Crystal, Symmetry, System, Theory, Remark, Result, experimental value
SiGe(010) slab, "Amm2, #38", H-terminated 13.9 Å slab, LDA, doubtful: it includes the strain energy of another functional's geometry, surface formation energy with respect to the bulk and H₂ molecules 0.188 J/m², -
In5N2As3, R3m, -, PBEsol, -, average DOS within approximately ±0.2 eV of the Fermi level 0.151 states/eV per atom, -
magnesium monoxide (MgO), "Fm3̄m, #225", -, r²SCAN, -, average volume per atom 9 Å³ per atom, volume 9.34 Å³/atom (diffraction)
CdSbSe₃, -, "neutral V_Sb defect in a sheet, calculated in a cell of 30 atoms", SCAN, -, theoretical largest E_g near the Fermi energy 0.817 eV; theoretical E_LUMO − E_HOMO 0.000 eV, -
SiC₇, "P4̄2m, #111", "neutral V_Si defect, (001)-oriented, in-plane biaxial strain of +0.8%, supercell size 32 atoms", vdW-DF-cx, -, total spin moment m_s of the cell 2 μB; largest on-site spin moment 0.260 μB, -
Hf3Ti3Mo2N4, C2, -, PBEsol, -, average volume per atom 13 Å³ per atom, -
hafnium zirconate (HfZrO₄), "P2₁/m, #11", "(010) surface, film thickness 5.4 Å", HSE06@PBE, -, theoretical bandgap energy 5.1 eV, -
Pb₃STe₂, "I4/mmm, #139", -, MACE-MPA-0 (machine-learned potential), -, single-crystal elastic constant C44 12.23 GPa; Poisson's ratio ν_H in the Hill approximation 0.281; polycrystalline longitudinal sound velocity 2.904 km/s; shear sound speed (polycrystalline) 1.603 km/s; Debye temperature (elastic) 166.2 K, -